fcc iridium
functional: r2SCAN+rVV10
elastic tensor component C44: 280.0 GPa
Poisson's ratio from the Hill-averaged bulk and shear moduli: 0.243
isotropic aggregate V_P: 5.624 km s⁻¹
aggregate shear-wave velocity V_S: 3.279 km s⁻¹
Debye temperature Θ_D from the average sound velocity: 446.9 K
measured: C44 256 GPa (fcc, 298 K), Poisson's ratio 0.25 (polycrystal, 298 K), longitudinal speed of sound 5.416 km/s (cubic, 0 K), transverse speed of sound 3050 m/s, or 3.05 km/s (fcc), Debye temperature 420 K (calorimetric, limit T to 0 K)

VNbCN [P3m1]
functional: PET-OMat-S (machine-learned potential)
elastic tensor component C44: 94.33 GPa
Poisson's ratio from the Hill-averaged bulk and shear moduli: 0.304
isotropic aggregate V_P: 8.119 km s⁻¹
aggregate shear-wave velocity V_S: 4.305 km s⁻¹
Debye temperature Θ_D from the average sound velocity: 664.7 K

tetragonal TaTiO4 [P-421m, no. 113]
functional: PET-OMat-S (machine-learned potential)
elastic tensor component C44: 93.11 GPa
Poisson's ratio from the Hill-averaged bulk and shear moduli: 0.308

hexagonal LiNa2CuTe2 [P-6m2, no. 187]
functional: PET-OMat-S (machine-learned potential)
elastic tensor component C44: 11.34 GPa

rhombohedral SrFe2TiO6 [R3, no. 146]
functional: rigid-ion Morse (force field)
elastic tensor component C44: 69.37 GPa
Poisson's ratio from the Hill-averaged bulk and shear moduli: 0.304
isotropic aggregate V_P: 7.320 km s⁻¹
aggregate shear-wave velocity V_S: 3.888 km s⁻¹
Debye temperature Θ_D from the average sound velocity: 574.9 K

Cd2HfGeO6 [R3]
functional: PET-MAD-S 1.6 (machine-learned potential)
elastic tensor component C44: 39.17 GPa
Poisson's ratio from the Hill-averaged bulk and shear moduli: 0.347
isotropic aggregate V_P: 5.481 km s⁻¹
aggregate shear-wave velocity V_S: 2.655 km s⁻¹
Debye temperature Θ_D from the average sound velocity: 386.3 K

trigonal ordered Zn0.5Hg0.5Se0.5Te0.5 [P3m1, no. 156]
functional: MACE-MPA-0 (machine-learned potential)
elastic tensor component C44: 14.77 GPa
Poisson's ratio from the Hill-averaged bulk and shear moduli: 0.321
isotropic aggregate V_P: 3.135 km s⁻¹
aggregate shear-wave velocity V_S: 1.610 km s⁻¹
Debye temperature Θ_D from the average sound velocity: 172.3 K

InScZnO4 [R3m]
functional: SevenNet-l3i5 (machine-learned potential)
elastic tensor component C44: 49.45 GPa
Poisson's ratio from the Hill-averaged bulk and shear moduli: 0.339
isotropic aggregate V_P: 6.281 km s⁻¹
aggregate shear-wave velocity V_S: 3.101 km s⁻¹
Debye temperature Θ_D from the average sound velocity: 439.7 K

B1 tin monocarbide
functional: DFT-PBEsol
elastic tensor component C44: 124.1 GPa
Poisson's ratio from the Hill-averaged bulk and shear moduli: 0.209
isotropic aggregate V_P: 6.015 km s⁻¹
aggregate shear-wave velocity V_S: 3.648 km s⁻¹
Debye temperature Θ_D from the average sound velocity: 506.7 K

trigonal ordered HgS0.5Te0.5 [P3m1, no. 156], on the lattice of Cd2STe
functional: DFT-PBEsol
remark: doubtful
elastic tensor component C44: 6.75 GPa
Poisson's ratio from the Hill-averaged bulk and shear moduli: 0.426
isotropic aggregate V_P: 2.833 km s⁻¹
aggregate shear-wave velocity V_S: 1.014 km s⁻¹
Debye temperature Θ_D from the average sound velocity: 111.3 K

Bi3Te2Se [P-3m1], on the lattice of Bi3Te2S
functional: PBE+D3(BJ)
elastic tensor component C44: 43.27 GPa

cubic Cs2HgSe [Fm-3m, no. 225]
functional: DFT-PBEsol
elastic tensor component C44: 12.72 GPa
Poisson's ratio from the Hill-averaged bulk and shear moduli: 0.284
isotropic aggregate V_P: 2.139 km s⁻¹
aggregate shear-wave velocity V_S: 1.175 km s⁻¹
Debye temperature Θ_D from the average sound velocity: 116.2 K

trigonal ordered In0.25Ga0.75S [P3m1, no. 156]
functional: PET-OMAD-S+D3(BJ) (machine-learned potential)
elastic tensor component C44: 12.59 GPa
Poisson's ratio from the Hill-averaged bulk and shear moduli: 0.259

trigonal VZr2CN2 [P3m1, no. 156]
functional: PET-OMat-S (machine-learned potential)
elastic tensor component C44: 159.7 GPa
Poisson's ratio from the Hill-averaged bulk and shear moduli: 0.248
isotropic aggregate V_P: 8.045 km s⁻¹
aggregate shear-wave velocity V_S: 4.659 km s⁻¹
Debye temperature Θ_D from the average sound velocity: 687.3 K

wurtzite indium mononitride [P63mc, no. 186]
functional: DFT-PBEsol
remark: doubtful
elastic tensor component C44: 46.80 GPa
Poisson's ratio from the Hill-averaged bulk and shear moduli: 0.327
Vickers hardness predicted by an empirical model: 7.967 GPa
isotropic aggregate V_P: 5.456 km s⁻¹
aggregate shear-wave velocity V_S: 2.765 km s⁻¹
Debye temperature Θ_D from the average sound velocity: 370.1 K
measured: Vickers hardness 11.2 GPa, Debye temperature 660 K (wurtzite, calorimetric, calorimetry); InN (P63mc): C44 55 GPa (film, grazing-incidence inelastic x-ray scattering)

In3PAs2 [I-4m2]
functional: GFN1-xTB (tight binding)
elastic tensor component C44: 21.38 GPa
Poisson's ratio from the Hill-averaged bulk and shear moduli: 0.366
Vickers hardness predicted by an empirical model: 2.546 GPa
isotropic aggregate V_P: 3.887 km s⁻¹
aggregate shear-wave velocity V_S: 1.787 km s⁻¹
Debye temperature Θ_D from the average sound velocity: 198.5 K